Simulation summary

Formula; Space group; Case; experiment; Method; Remark; Result
VCo2Si3; No. 160; +1.5% [0001] uniaxial strain; -; r2SCAN meta-GGA; -; density of states N(E) averaged over approximately EF ± 0.2 eV 0.369 states/eV per atom
GaBiO; No. 166; in the unit cell of FeBiO; -; DFT (PBEsol); -; density of states N(E) averaged over approximately EF ± 0.2 eV 0.366 states/eV per atom
Ni4AuIn; No. 12; -; -; vdW-DF-C09; -; density of states N(E) averaged over approximately EF ± 0.2 eV 1.283 states/eV per atom
MgNi2B2; No. 139; -; -; LDA (VWN); -; density of states N(E) averaged over approximately EF ± 0.2 eV 0.541 states/eV per atom
Au3Cu2; No. 166; -; -; r2SCAN meta-GGA; -; density of states N(E) averaged over approximately EF ± 0.2 eV 0.280 states/eV per atom
CuV2Se6; C2/m; -; -; r²SCAN+rVV10; -; density of states N(E) averaged over approximately EF ± 0.2 eV 0.410 states/eV per atom
PoCl2; No. 123; starting symmetry: Pmmm; -; PBEsol+SOC; doubtful: it relaxed to a cell whose proportions differ from the given one's by over 8%; "density of states N(E) averaged over approximately EF ± 0.2 eV 0.285 states/eV per atom; mean Fermi velocity ⟨vF⟩ 6.583 10⁵ m/s; ΔE (vs. P4/mmm phase) 0.26 meV per atom"
CaAg6Ge2; No. 123; -; -; rev-vdW-DF2; -; density of states N(E) averaged over approximately EF ± 0.2 eV 0.291 states/eV per atom
Hf2VS5Te; No. 156; -; -; DFT-LDA; -; "density of states N(E) averaged over approximately EF ± 0.2 eV 0.389 states/eV per atom; DOS spin polarization near EF 66.73 %; maximum local spin moment 1.164 Bohr magnetons"
WPd7; No. 139; at p = 6 GPa; -; r2SCAN meta-GGA; -; density of states N(E) averaged over approximately EF ± 0.2 eV 0.676 states/eV per atom
Heusler NbCo2Al; -; -1.5% [001] uniaxial strain, lateral dimensions fixed; unstrained NbCo2Al (Fm-3m): ordered moment = 0.67 μB (for Co); LDA+SOC; -; "density of states N(E) averaged over approximately EF ± 0.2 eV 0.798 states/eV per atom; maximum local spin moment 0.787 Bohr magnetons; largest magnitude of the atomic orbital moment μL 0.029 Bohr magnetons"
TaC; P-62m; -1% biaxial strain in the (10-10) plane; -; LAK; -; density of states N(E) averaged over approximately EF ± 0.2 eV 0.515 states/eV per atom
Hf2Ir5Mn; No. 38; -; -; BEEF-vdW; -; "density of states N(E) averaged over approximately EF ± 0.2 eV 0.696 states/eV per atom; DOS spin polarization near EF 2.70 %; maximum local spin moment 3.183 Bohr magnetons"
Ca3Hg2As4; No. 12; in the unit cell of Ca3Zn2As4; -; HSE06 hybrid DFT; -; density of states N(E) averaged over approximately EF ± 0.2 eV 0.074 states/eV per atom
Nb3V3RhGa; No. 146; -; -; optB86b-vdW; -; density of states N(E) averaged over approximately EF ± 0.2 eV 1.245 states/eV per atom
SnSeTe; P3m1; on the lattice of PtSeTe; -; DFT-LDA; -; "density of states N(E) averaged over approximately EF ± 0.2 eV 0.402 states/eV per atom; mean Fermi velocity ⟨vF⟩ 9.687 10⁵ m/s"
Ni3CuAl2; No. 156; under biaxial strain of -1.2% in the (11-20) plane; -; r2SCAN meta-GGA; -; "density of states N(E) averaged over approximately EF ± 0.2 eV 0.650 states/eV per atom; E(ε) − E(0) 3.217 meV per atom; avg. in-plane stress (+ = tension) -3.722 GPa"
Nb2V3N5; No. 187; -; -; r2SCAN meta-GGA; -; density of states N(E) averaged over approximately EF ± 0.2 eV 0.128 states/eV per atom
In3Ag2Co2Sb3; No. 156; -1.2% [1-100] uniaxial strain; -; rVV10; -; density of states N(E) averaged over approximately EF ± 0.2 eV 0.547 states/eV per atom
NiIn2AlO6; No. 146; -; -; DFT (PBEsol); -; "density of states N(E) averaged over approximately EF ± 0.2 eV 0.381 states/eV per atom; DOS spin polarization near EF 99.99 %; maximum local spin moment 0.755 Bohr magnetons"
Sc2PdCu2; No. 139; -; -; SOGGA; -; density of states N(E) averaged over approximately EF ± 0.2 eV 0.458 states/eV per atom
Ta5Mn4Rh; No. 123; -; -; DFT (PBEsol); doubtful: two programs disagree under PBEsol; density of states N(E) averaged over approximately EF ± 0.2 eV 0.653 states/eV per atom
TaPt7; Fm-3m; on the lattice of TaIr7; -; r2SCAN meta-GGA; -; density of states N(E) averaged over approximately EF ± 0.2 eV 0.830 states/eV per atom
In3B2SbAs4; No. 44; -3.6% [100] uniaxial strain; -; AM05; -; density of states N(E) averaged over approximately EF ± 0.2 eV 0.131 states/eV per atom